YCoMnO5 (P-1, No. 2) by r2SCAN+U → crystal density 5.27 g/cm³, energy relative to competing phases 28 meV/atom
NbCoC (P4/nmm, No. 129), double counting: fixed, bands: pbesol, kelvin: 600 by PBEsol+DMFT at 600 K with a fixed double counting → magnetic-ion character at the poorer band edge in DMFT, set to 0 if gapless or if a wide band determines the gap 0.00 %
magnesium selenite (MgSeO3) (P-1, No. 2) by r2SCAN+rVV10 → crystal density 4.27 g/cm³, E_coh 4.39 eV atom⁻¹
IrOs2O6 (P42/mnm, No. 136) by PBEsol → shear modulus G 100 GPa, tensile modulus 270 GPa
MgSi3 (R-3m) by r2SCAN → crystal density 2.32 g/cm³, energy relative to competing phases 169 meV/atom, E_coh 3.84 eV atom⁻¹, DOS at the Fermi level 0.14 per eV per atom
InF2 (P2/m, No. 10), spin-unpolarized by r2SCAN+rVV10 → mean atomic volume 15.7 Å³ per atom
Cu3(PO4)2 (P21/c) by r2SCAN → ΔH_f -1.62 eV atom⁻¹ [observed: Cu3(PO4)2 (P-1): formation enthalpy -2231.4 kJ/mol (298 K)]
KBi2VO6 (Cc, No. 9) by r2SCAN+rVV10 → mean atomic volume 16.3 Å³ per atom
Cs4OI2 (I4/mmm) by r2SCAN → crystal density 4.01 g/cm³, energy relative to competing phases 26 meV/atom, E_coh 2.67 eV atom⁻¹
PtMoS4 (P63/mmc, No. 194) by r2SCAN+rVV10 → ΔH_f -0.63 eV atom⁻¹
V2CrMn4Ga (I4/mmm), double counting: fixed, kelvin: 600 by PBEsol+DMFT at 600 K with a fixed double counting → magnetic-ion character at the poorer band edge in DMFT, set to 0 if gapless or if a wide band determines the gap 0.00 %
LiFe3Ni3SiP3 (Amm2) by r2SCAN → mean atomic volume 11.9 Å³ per atom
vanadium dioxide (VO2) (Fd-3m, No. 227) by HSE06 → calculated E_g 1.24 eV [observed: VO2 (monoclinic): band gap 0.7 eV (semiconducting phase below 68 C)]
V2CrFe3Si2(211) (Pn-3m, No. 224) by r2SCAN → surface energy 2.73 J m⁻²
CsRa4B3N6 (Im-3m, No. 229) by HSE06 → calculated E_g 2.36 eV
iron(II,III) oxide (Fe3O4) (R-3, No. 148) by r2SCAN+U → mean atomic volume 13.9 Å³ per atom [observed: Fe3O4 (Fd-3m): volume 10.57 Å³/atom (diffraction)]
LaAgSb2O5 (P-1, No. 2) by r2SCAN+rVV10 → crystal density 5.50 g/cm³, energy relative to competing phases 184 meV/atom, E_coh 4.89 eV atom⁻¹
Ni2CuSi2 (C2/c, No. 15) by r2SCAN → total magnetic moment per atom 0.00 μB/atom
MnZrSe3 (P-31c, No. 163) by r2SCAN+rVV10 → crystal density 5.42 g/cm³, energy relative to competing phases 33 meV/atom, E_coh 4.79 eV atom⁻¹
ScAlTiO5 (Pnnm, No. 58) by r2SCAN → ΔH_f -3.39 eV atom⁻¹
Na2TeI6 (Fddd, No. 70) by r2SCAN+rVV10 → ΔH_f -0.72 eV atom⁻¹
La2NiMnO6 (P21/m) by r2SCAN+U → mean atomic volume 11.7 Å³ per atom
lithium fluoride (LiF) (P42/mnm, No. 136) by r2SCAN → ΔH_f -3.13 eV atom⁻¹ [observed: LiF (cubic, Fm-3m): formation enthalpy -612.1 kJ/mol (298 K)]
Rb3BaNi2Ir2O12 (R3m, No. 160) by r2SCAN (remark: the magnetic order is undecided) → total magnetic moment per atom 0.35 μB/atom